Simulation summary

Calculations on GeSSe in C2/m, monoclinic with PET-MAD-S 1.6+D3(BJ) (machine-learned potential) yield a volume of 21 Å³/atom.

Calculations on O3PbZr in Amm2, orthorhombic (-0.8% biaxial strain parallel to (001)) with PBEsol yield a calculated lowest direct bandgap of 2.845 eV.

With PBEsol, we obtain for altaite (PbTe) (under uniaxial strain of -1.2% in the [001] direction) (remark: without LO-TO splitting) an ω_max(Γ) of 58 cm^-1. Experiment gives unstrained PbTe (rocksalt, Fm-3m) a highest zone-centre phonon of 25.81 cm⁻¹ (single crystal, 100 K, inelastic neutron scattering).

With SevenNet-l3i5 (machine-learned potential), we obtain for NiSi in P63/mmc, hexagonal a volume of 13 Å³/atom. Measurements on NiSi (Pnma) find a volume of 12.10 Å³/atom (diffraction).

With PBE, we obtain for AlGaN2 in P-6m2, hexagonal a volume of 11 Å³/atom.

Calculations on Cl4Cs2Hg in P21, monoclinic (+1.6% biaxial strain parallel to (010)) with PBEsol yield a unit cell dimension a of 7.547 Å, a b lattice parameter of 7.287 Å, a c-axis lattice parameter of 9.874 Å, a ρ of 3.950 g/cm^3, a ⟨dNN⟩ of 2.775 Å and a minimum distance from Cs to its nearest neighbors of 3.416 Å.

With PET-OMat-S (machine-learned potential), we obtain for Cs2S2Zn in Ibam, orthorhombic a formation energy per atom of -1.1 eV/atom.

Calculations on Hg2SeTe in R-3m with PBEsol yield a N(E) within ~0.2 eV of EF of 0.538 states/eV per atom and a Fermi-surface average of vF of 6.814 10⁵ m/s.